Computed values

| Compound | Symmetry | System | measured | Functional | Remark | Result |
|---|---|---|---|---|---|---|
| diamond cubic Si | Fd-3m | - | shear modulus 67 GPa (polycrystal, 298 K), Young's modulus 179 GPa, C11 165.7 GPa (diamond cubic, single crystal, 300 K, picosecond acoustics phonon imaging), C12 63.9 GPa (diamond, 300 K), C44 79.6 GPa (diamond, single crystal, pure), Poisson's ratio 0.22 (298 K) | PET-OMat-S (machine-learned potential) | - | VRH shear modulus G 59.83 GPa; Hill-averaged Young's modulus 145.8 GPa; elastic constant C11 147.1 GPa; elastic constant C12 55.93 GPa; elastic constant C44 71.76 GPa; polycrystalline Poisson's ratio ν (Hill average) 0.218 |
| Li3GdAg4 | Im-3m | - | - | PBEsol | - | spin polarization P close to the Fermi level -38.83 %; maximum local spin moment 6.841 Bohr magnetons |
| ordered AlP0.8As0.2 | R3m, No. 160 | (11-20) facet, film thickness 3.9 Å | - | PBE | - | computed minimum direct energy gap 2.264 eV |
| ordered Zn0.5Cd0.5O | - | (110)-oriented film, thickness ≈ 9 Å, indexed as {100} in the underlying cubic cell | - | PBE | doubtful | density of electronic states g(E) within roughly 0.2 eV on either side of the Fermi level 0.045 states/eV per atom |
| H4 Li4 Rh1 | I4/m, No. 87 | (001) facet, film thickness 4.1 Å | - | LDA | - | surface energy σ 0.90 J/m² |
| ZnGeBr6 | R3 | sheet, 5 layers | - | PBE+D3(BJ) | - | mean distance to the closest neighbouring atom 2.525 Å; geometric thickness (center to center of the outermost atoms) 27.60 Å; mean interlayer distance 6.162 Å |
| Ca1 Cu1 P1 | P63/mmc, No. 194 | - | - | PBEsol | - | mean atomic volume 17.9 Å3/atom |
| LiH | R-3m | Zn substituting for Li, under -2.4% of biaxial strain in the (111) plane, 1 in 16 | - | PBE | doubtful: it includes the strain energy of another functional's geometry | substitutional energy 2.68 eV |
| Ti2SiGe | P-6m2 | (11-20) surface, 7.0 Å film | - | SCAN | doubtful: it includes the strain energy of another functional's geometry | surface energy σ 1.81 J/m² |
| ZrTiO4 | I-4m2 | (100) surface, 3.9 Å film | - | PBE | - | ionization potential 7.20 eV |
| rhombohedral ZIS | - | - | - | r2SCAN+D3(BJ) | - | enthalpy of formation -0.81 eV per atom |
| W2S3Se | C2/m | - | - | PBE+D3(BJ) | - | cell parameter a 25.27 Å; cell parameter along the b axis 3.185 Å; lattice parameter c 5.512 Å; density 8.313 g/cc; mean distance to the closest neighbouring atom 2.428 Å; conventional-cell β 102.1 ° |